First-principles data

According to WC, K2BaGeO4 (space group I-4) has a mean electron mass of 0.44 m_e.

In experiments on unstrained BaTiO3 (P4mm), the volume is 12.85 Å³/atom (diffraction). According to rigid-ion Morse (force field), tetragonal perovskite barium titanium oxide (ε_biax = -1% in the (001) plane) (remark: doubtful) has a volume of 12.7 Å³/atom.

At the PBE+D3(BJ) level, Hf3Ta2S6Se4 (space group P3m1) (ε_biax = -1.2% in the (0001) plane) shows a strain normal to the (0001) plane of 0.487 %.

At the AM05 level, Au3Sn (space group P-6m2) shows a density of states within about 0.2 eV of the Fermi level of 0.316 states/eV per atom and a mean Fermi velocity of 11.36 10⁵ m/s.

According to LAK, HgZnBiBr (space group P3m1) (same cell size and shape as HgZnBiI) has a computed band gap of 0.00 eV.

Experimentally, Ba2CaMoO6 (Fm-3m) has a volume of 14.71 Å³/atom (diffraction). At the PET-OMAD-S (machine-learned potential) level, cubic double perovskite Ba2CaMoO6 shows a volume of 14.5 Å³/atom.

According to LDA, ordered Sn0.125Ge0.125Si0.75 (space group P-42m) has a volume of 21.5 Å³/atom.

According to PBE, LaTaP2Cl2 (space group R-3m) (at a pressure of 2 GPa) has a volume of 22.5 Å³/atom.

Experiment gives SnSe (Fm-3m) a volume of 27.27 Å³/atom (diffraction). At the rev-vdW-DF2 level, orthorhombic tin(II) selenide (space group Pnma) shows a volume of 27.4 Å³/atom.

At the r2SCAN level, Sn3Ge2Si (space group Cm) (-2.4% uniaxial deformation along [100]) shows a lattice constant a of 13.89 Å, a lattice constant b of 4.302 Å, a lattice constant c of 6.110 Å, a density of 5.289 g/cm³, a mean distance to the nearest neighbour of 2.523 Å and a shortest distance from Si to its first shell of neighbours of 2.380 Å.

According to GFN1-xTB (tight binding), ordered Ge0.125Si0.875 (space group P-4m2) has a computed band gap of 0.35 eV.

According to LDA, Sc3Ta3Bi2 (space group Amm2) (at 2 GPa) has a volume of 19.6 Å³/atom.